Simulation summary

- ScTaS4 in P2/m: r²SCAN (remark: without LO-TO splitting) top zone-centre optical mode 363 1/cm
- sodium bismuthate in Fd3̄m: r²SCAN (remark: without LO-TO splitting) top zone-centre optical mode 697 1/cm
- Sr2ScAsO6 in I4/m: GGA-PBEsol (remark: without LO-TO splitting) top zone-centre optical mode 791 1/cm
- Li₂Sr₂SbP in P6̄m2: r²SCAN+rVV10 (remark: without LO-TO splitting) top zone-centre optical mode 434 1/cm
- NaAuS in Cmcm: r²SCAN+rVV10 (remark: without LO-TO splitting) top zone-centre optical mode 347 1/cm
- Cu₂SiSe₃ in Cc: r²SCAN+rVV10 (remark: without LO-TO splitting) top zone-centre optical mode 434 1/cm
- thallium hexafluorosilicate in Fm3̄m: r²SCAN (remark: without LO-TO splitting) top zone-centre optical mode 713 1/cm [expt.: highest zone-centre phonon = 690 cm⁻¹ (powder, ATR infrared spectroscopy)]
- K2HgTiO4 in Amm2: r²SCAN (remark: without LO-TO splitting) top zone-centre optical mode 736 1/cm
- HgSCN in C2/m: r²SCAN+D4 (remark: without LO-TO splitting) top zone-centre optical mode 2130 1/cm
- Sb₃AsO₆ in P1: r²SCAN+rVV10 (remark: without LO-TO splitting) top zone-centre optical mode 750 1/cm
- K₄Sr₂Sb₂O in I4/mmm: r²SCAN (remark: without LO-TO splitting) top zone-centre optical mode 361 1/cm
- alpha-TiNBr in Pmmn: r²SCAN+rVV10 (remark: without LO-TO splitting) top zone-centre optical mode 660 1/cm